crystal; space group; method; equilibrium volume V0 from ML force field relaxation only (no DFT relaxation) [Å³/atom]; formation energy from a machine-learning potential on its own relaxed structure without DFT relaxation [eV per atom]; ΔE_MLIP vs. competing phases (MLIP-relaxed, not DFT-relaxed) [meV atom⁻¹]; lab value
LiYO4; Fddd; a learned potential, on a structure that the potential relaxed and DFT didn't; 11.54; -2.106; 128; -
ordered Na0.5Li1.5Bi; #194; a learned potential, on a structure that the potential relaxed and DFT didn't; 22.93; -0.499; 48; -
Sn2Al2CuP5; #44; a learned potential, on a structure that the potential relaxed and DFT didn't; 21.45; -0.343; 26; -
Pb2Ge10Te11I2; Cm; a learned potential, on a structure that the potential relaxed and DFT didn't; 28.55; -0.143; 21; -
Ir2Mg3H6; #12; a learned potential, on a structure that the potential relaxed and DFT didn't; 9.80; -0.282; 91; -
Pt2Cs3Ge2F; #63; a learned potential, on a structure that the potential relaxed and DFT didn't; 32.91; -0.905; 61; -
calcium metasilicate; #19; a learned potential, on a structure that the potential relaxed and DFT didn't; 12.69; -3.339; 78; "CaSiO3 (P-1): volume = 13.36 Å³/atom (diffraction); CaSiO3 (wollastonite-I): formation enthalpy = -1632 kJ/mol (298 K)"
Ta2Hf2Mg5N8; #164; a learned potential, on a structure that the potential relaxed and DFT didn't; 11.37; -1.277; 92; -
V4TiB4P3; #187; a learned potential, on a structure that the potential relaxed and DFT didn't; 10.56; -0.869; 5; -
TlSnTe2F2; P4mm; a learned potential, on a structure that the potential relaxed and DFT didn't; 25.97; -1.128; 155; -
ZnBaF; #166; a learned potential, on a structure that the potential relaxed and DFT didn't; 24.37; -2.073; 130; -
Al3Be2Ca; #191; a learned potential, on a structure that the potential relaxed and DFT didn't; 16.34; -0.030; 139; -
Hf5O7F6; P2/m; a learned potential, on a structure that the potential relaxed and DFT didn't; 13.54; -3.907; 59; -
boron arsenate; #199; a learned potential, on a structure that the potential relaxed and DFT didn't; 12.81; -1.912; 59; BAsO4 (P3121): volume = 10.25 Å³/atom (diffraction)
PtPd2ZnO4; #10; a learned potential, on a structure that the potential relaxed and DFT didn't; 11.95; -0.760; 115; -
GaIn2Mg2Li; #51; a learned potential, on a structure that the potential relaxed and DFT didn't; 20.60; -0.147; 53; -
Re5Mo2SiB2; #127; a learned potential, on a structure that the potential relaxed and DFT didn't; 12.68; -0.179; 85; -
YGeS; #129; a learned potential, on a structure that the potential relaxed and DFT didn't; 20.46; -1.553; 34; -
Ti5Mg3C2O4; #166; a learned potential, on a structure that the potential relaxed and DFT didn't; 10.77; -1.984; 71; -
Al4Ga2Mg3; #189; a learned potential, on a structure that the potential relaxed and DFT didn't; 18.79; -0.059; 18; -
AlReSi; #62; a learned potential, on a structure that the potential relaxed and DFT didn't; 13.41; -0.435; 39; -
AlCdZr3; #65; a learned potential, on a structure that the potential relaxed and DFT didn't; 20.60; -0.276; 27; -
PtHf7; #229; a learned potential, on a structure that the potential relaxed and DFT didn't; 20.56; -0.090; 201; -
BaLi2Te2Br; #63; a learned potential, on a structure that the potential relaxed and DFT didn't; 29.58; -1.530; 79; -
ZnOs3W3Sb2; #44; a learned potential, on a structure that the potential relaxed and DFT didn't; 18.31; 0.303; 362; -
CoB2N2; #156; a learned potential, on a structure that the potential relaxed and DFT didn't; 7.02; -0.882; 184; -
PtGaGe; F-43m; a learned potential, on a structure that the potential relaxed and DFT didn't; 17.38; -0.486; -9; -
Ir3Tc2Li; #187; a learned potential, on a structure that the potential relaxed and DFT didn't; 13.85; -0.145; 121; -
SnRhRu2Sb2; #65; a learned potential, on a structure that the potential relaxed and DFT didn't; 19.09; -0.175; 189; -
barium hexafluoroplumbate; #87; a learned potential, on a structure that the potential relaxed and DFT didn't; 14.80; -2.798; 67; BaPbF6 (R-3m): volume = 15.08 Å³/atom (diffraction)
ReIrZnO6; #149; a learned potential, on a structure that the potential relaxed and DFT didn't; 10.76; -1.275; 149; -
Al2FeTc; #129; a learned potential, on a structure that the potential relaxed and DFT didn't; 12.91; -0.316; 44; -